Calculated properties

When ZnS (F-43m) is measured, the volume is 20.51 Å³/atom (diffraction). zinc-blende ZnS (F-43m) was studied in PET-OMat-S+D3(BJ) (machine-learned potential), where its volume equals 19.5 Å³/atom.
HfZr7C3N5 (Cm) was studied in DFT-PBE, where its volume equals 12.5 Å³/atom.
Within DFT-PBEsol, BaPbHfZrO6 (Pmmm) is found to have a volume of 14.2 Å³/atom.
YLuN2 (P4/mmm) was studied in DFT (LDA), where its volume equals 13.3 Å³/atom.
Within MACE-MPA-0 (machine-learned potential), HfZr2TiO8 (I-42m) is found to have a volume of 11.4 Å³/atom.
Within DFT-PBEsol, In4Ga2PSb5 (P3m1) is found to have a volume of 31.0 Å³/atom.
Zn5S3SeTe (Imm2) was studied in DFT-PBEsol, where its volume equals 21.5 Å³/atom.
Within PET-OMAD-S (machine-learned potential), WSn2 (P6222) is found to have a volume of 19.1 Å³/atom.
Ni2GaAl2 (P3m1) was studied in SevenNet-0 (machine-learned potential), where its volume equals 13.9 Å³/atom.
Within MACE-MPA-0 (machine-learned potential), LaSi2NbO8 (I-4m2) is found to have a volume of 12.3 Å³/atom.
As measured, CdGa2Te4 (I-4) has a volume of 31.32 Å³/atom (diffraction). defect chalcopyrite CdGa2Te4 was studied in DFT (LDA), where its volume equals 30.8 Å³/atom.
Within DFT-PBEsol, Ag2Cr3S6Te (P-62m) is found to have a volume of 16.6 Å³/atom.
ZrVSi2 (Pmn21) was studied in PET-OMat-S (machine-learned potential), where its volume equals 15.5 Å³/atom.
Within SevenNet-0 (machine-learned potential), ZrTiSi4 (Pm) is found to have a volume of 15.7 Å³/atom.
Measurements on GeO2 (P3221) find a volume of 13.53 Å³/atom (diffraction). alpha-quartz GeO2 was studied in DFT-PBE, where its volume equals 14.4 Å³/atom.
Within DFT-PBEsol, BaSrHf2O6 (Amm2) is found to have a volume of 14.0 Å³/atom.
As measured, Zn2SiO4 (R-3) has a volume of 12.46 Å³/atom (diffraction). Within SevenNet-0 (machine-learned potential), Zn2SiO4 (I-42d) is found to have a volume of 11.8 Å³/atom.
Within MACE-MPA-0 (machine-learned potential), TaGeSi (Cm) is found to have a volume of 15.5 Å³/atom.
In2AlAsSb2 (P3m1) was studied in DFT-PBEsol, where its volume equals 30.5 Å³/atom.
Ti5CN4 (Immm) was studied in SevenNet-0 (machine-learned potential), where its volume equals 9.7 Å³/atom.
Within DFT-PBE, Fe2P-type CoNiP is found to have a volume of 10.8 Å³/atom.
Within DFT (r2SCAN), PdPtSn8 (C222) is found to have a volume of 24.1 Å³/atom.
Within DFT-PBE, Sn3GeSi2N8 (Pm) is found to have a volume of 14.0 Å³/atom.
Hf4Al2CN (P-3m1) was studied in DFT-PBEsol, where its volume equals 15.8 Å³/atom.
Sb8Se5STe6 (P1) was studied in PET-OMAD-S+D3(BJ) (machine-learned potential), where its volume equals 27.0 Å³/atom.
As measured, SiO2 (P3121) has a volume of 12.58 Å³/atom (diffraction). Within DFT (LDA), α-quartz SiO2 (P3121) is found to have a volume of 11.8 Å³/atom.
Sn4S6TeSe (Pm) was studied in PBE+D3(BJ), where its volume equals 24.2 Å³/atom.
Within PBE+D3, LiSrIn3P4 (P-43m) is found to have a volume of 26.5 Å³/atom.
Measurements on Li2Sn5 (P4/mbm) find a volume of 23.56 Å³/atom (diffraction). Within DFT-PBEsol, Li2Sn5 (P4/mbm) is found to have a volume of 22.9 Å³/atom.
Ga6As5N (P31m) was studied in MACE-MPA-0+D3(BJ) (machine-learned potential), where its volume equals 20.5 Å³/atom.
Within Stillinger-Weber (force field), Zn4S3Te (Amm2) is found to have a volume of 22.2 Å³/atom.
GeSSe (P3m1) was studied in PET-MAD-S 1.6+D3(BJ) (machine-learned potential), where its volume equals 21.1 Å³/atom.